At the DFT (PBEsol) level, Ba2CdF6 (P-3m1) shows an isotropic shear modulus μ (Hill approximation) of 28.68 GPa, a Young's modulus E in the Hill approximation of 75.71 GPa, a C11 of 94.53 GPa, a C12 of 44.33 GPa and a C13 of 60.92 GPa.

According to DFT (r2SCAN), orthorhombic CuYSe2 (Pnma) has a cell volume per atom of 23.5 Å^3/atom.

At the hybrid DFT (HSE06) level, hexagonal Rb3CO3F (P63/m) shows a calculated band gap Eg of 4.92 eV.

At the DFT (PBEsol) level, rhombohedral NbTaLi2Se6 (R3) shows a cell volume per atom of 21.4 Å^3/atom.

At the DFT (PBEsol) level, orthorhombic Ni2Sc2Si (Immm) (remark: without LO-TO splitting) shows a maximum zone-center phonon frequency (no LO-TO splitting) of 391 cm^-1.

Experiment gives BeS (F-43m) a band gap of 5.5 eV. At the vdW-DF3-opt2 level, wurtzite BeS shows a calculated band gap Eg of 3.56 eV.

At the hybrid DFT (HSE06) level, tetragonal RuYGe3 (I4mm) shows a DOS within ~0.2 eV of EF of 0.295 states/eV per atom, an isotropic shear modulus μ (Hill approximation) of 46.59 GPa, a Young's modulus E in the Hill approximation of 123.1 GPa, a C11 of 176.3 GPa, a C12 of 73.20 GPa and a C13 of 88.20 GPa.

When BaTe (Fm-3m) is measured, the volume is 42.62 Å³/atom (diffraction). According to DFT (PBEsol), B1 BaTe has a cell volume per atom of 41.8 Å^3/atom.

At the rVV10 level, monoclinic Sn3S2Se4 (Cm) (remark: doubtful) shows an electron effective mass of 0.29 m₀.

At the hybrid DFT (HSE06) level, cubic AuRuNb6 (Pm-3) shows a calculated band gap Eg of 0.00 eV.

At the DFT (r2SCAN) level, monoclinic BiInS2 (P2/c) shows an average distance from the In site to its 6 nearest neighbors of 2.610 Å.

At the hybrid DFT (HSE06) level, monoclinic Ge2BiSbTe5 (Cm) shows a ΔEf of -0.08 eV atom⁻¹.